Compound  Symmetry  Case  Method  Volume [Å³/atom]  measured
ZnCuAgSiSe<sub>4</sub>  No. 82  -  r2SCAN  23  -
LiRuF6  P312  +2.4% biaxial strain in the (0001) plane  HSE06  13  -
PtLaAsO<sub>6</sub>  No. 149  -  HSE06  13  -
Pt<sub>2</sub>Mg<sub>2</sub>Sr<sub>2</sub>Si<sub>3</sub>Ge  No. 5  -  HSE06  20  -
Sc2InGaN4  Amm2  -3.6% uniaxial strain along [100]  PET-OMat-S (machine-learned potential)  14  -
Ba<sub>3</sub>GeO<sub>5</sub>  No. 215  -  rigid-ion Morse (force field)  20  -
Zn<sub>2</sub>LaSrSb<sub>2</sub>  No. 164  -  r2SCAN  27  -
ErPtP  F-43m  -  PBEsol  20  -
Zn<sub>3</sub>Hf  No. 221  -  HISS  16  -
Ru<sub>2</sub>ZrHfSb<sub>2</sub>  No. 115  -  HSE06  21  -
ordered Mg<sub>0.5</sub>Hg<sub>0.5</sub>O  No. 166  -  HSEsol  13  -
Mn<sub>2</sub>NbTi  No. 123  -  r2SCAN  14  -
Ti<sub>3</sub>Zr<sub>3</sub>Si<sub>2</sub>P  No. 189  -  r²SCAN+SOC  17  -
Ta3Nb3As3Sb2P  C2  at 2 GPa  r2SCAN  18  -
Mo<sub>3</sub>TaTi<sub>2</sub>  No. 65  -  HSE06  16  -
KAsF6  R-3  -  LDA  12  volume 14.17 Å³/atom (291 K, diffraction)
Al<sub>2</sub>InB<sub>2</sub>N<sub>5</sub>  No. 44  -1.5% uniaxial strain along [001]  HSE06  9  -
GaIn<sub>4</sub>As<sub>3</sub>Sb<sub>2</sub>  No. 160  at 6 GPa  HSE12s  27  -
InAlSn2  P4/mmm  -  BEEF-vdW  26  -
SnWTa<sub>2</sub>Te<sub>8</sub>  No. 156  -  vdW-DF3-opt2  28  -
TiW2  I4/mmm  -  AM05  15  -
AlGa<sub>3</sub>SbAs<sub>3</sub>  No. 6  -  PBEsol  24  -
NiSc<sub>2</sub>Mg<sub>2</sub>  No. 139  -1% biaxial strain in the (001) plane  OFR2  20  -
TaBiBa<sub>2</sub>O<sub>6</sub>  No. 12  -  HSE06  16  -